{"compound": "Ge3Sn3N8", "space_group": "R-3m", "system": "+2% biaxial strain in the (11-20) plane", "method": "SevenNet-l3i5 (machine-learned potential)", "volume [Å³/atom]": 12}
{"compound": "NbTaSiGe", "space_group": "Pmm2, No. 25", "system": "under 3 GPa", "method": "PBEsol", "volume [Å³/atom]": 16}
{"compound": "Ti2Hf2CN3", "space_group": "Pmm2, No. 25", "system": "(010) in-plane biaxial strain of -1.5%", "method": "PET-OMAD-S (machine-learned potential)", "total energy per atom referenced to zero strain [meV/atom]": 9.799, "average in-plane normal stress (+ tensile, − compressive) [GPa]": -10.23}
{"compound": "TiHfSrBaO6", "space_group": "F-43m, No. 216", "method": "MACE-MPA-0 (machine-learned potential)", "bulk modulus [GPa]": 166}
{"compound": "Hg6S3Se2Te", "space_group": "P3m1, No. 156", "method": "PBEsol", "remark": "doubtful: it includes the strain energy of another functional's geometry", "formation energy per atom [eV atom⁻¹]": -0.2}
{"compound": "alpha-Ga2O3", "space_group": "R-3c, No. 167", "system": "under 2 GPa", "observed": "Ga2O3 (C2/m) at ambient pressure: volume 10.44 Å³/atom (273 K, diffraction)", "method": "SevenNet-l3i5 (machine-learned potential)", "volume [Å³/atom]": 10}
{"compound": "epsilon-Sn2Au", "system": "(001) in-plane biaxial strain of +0.75%", "observed": "unstrained Sn2Au (Pbca): band gap 0 eV (a metal, no gap)", "method": "PBE", "calculated bandgap [eV]": 0.0}
{"compound": "AlB2-type MgB2", "space_group": "P6/mmm", "observed": "band gap 0 eV (a metal, no gap)", "method": "revPBE", "calculated bandgap [eV]": 0.0}
{"compound": "spinel In2CdO4", "observed": "density 6.92 g/cm³ (spinel, powder), a = 9.166 Å (spinel, powder)", "method": "PBE", "calculated density [g/cc]": 6.671, "mean nearest-neighbour distance [Å]": 2.216, "a [Å]": 9.316, "average Cd-site bond length (4 nearest neighbors) [Å]": 2.227}
{"compound": "Ni6FeMn", "space_group": "P4/mmm, No. 123", "system": "(001) in-plane biaxial strain of -0.75%", "method": "MEAM (force field)", "volume [Å³/atom]": 11}
{"compound": "Ni3Fe5", "space_group": "C2, No. 5", "system": "uniaxial strain ε = -1.5% along [010]", "method": "PBEsol", "volume [Å³/atom]": 11}
{"compound": "W3ReSe8", "space_group": "P-6m2", "system": "at 3 GPa", "method": "LDA", "calculated bandgap [eV]": 0.0}
{"compound": "Pb4C3Ge", "space_group": "Amm2, No. 38", "method": "PBE+D3(BJ)", "volume [Å³/atom]": 23}
{"compound": "CrMoN2", "space_group": "P3m1", "system": "P3m1 order with 19% unlike pairs", "method": "PBE", "density of states within about 0.4 eV of the Fermi energy [states/eV per atom]": 0.618}
{"compound": "312 MAX phase Ti3C2Ge", "system": "uniaxial strain ε = -2% along [1-100]", "method": "PBEsol", "density of states within about 0.4 eV of the Fermi energy [states/eV per atom]": 0.308, "total energy per atom referenced to zero strain [meV/atom]": 5.725, "σ_uniaxial (tensile > 0) [GPa]": -7.010}
{"compound": "rhombohedral perovskite CsGeI3", "system": "(11-20) in-plane biaxial strain of +1%", "observed": "unstrained CsGeI3 (R3m): volume 42.79 Å³/atom (293 K, diffraction)", "method": "MACE-MPA-0 (machine-learned potential)", "volume [Å³/atom]": 47}